Computed values

Compound; Space group; System; Functional; Result; observed
SiO2; Cc, no. 9; (010) surface, 4.4 Å thick film; DFT-PBE; surface energy σ 0.5 J m-2; SiO2 (phase not stated): mean surface energy 0.287 J/m² (surface free energy in vacuo)
Al2Ru; Fddd, no. 70; -; DFT-r2SCAN; "unit-cell edge length a 4.705 Å; cell parameter along the b axis 7.978 Å; lattice parameter c 8.783 Å"; a = 8.011, b = 4.716, c = 8.788 Å (orthorhombic TiSi2 type, ceramic, powder XRD, on the paper's own axes)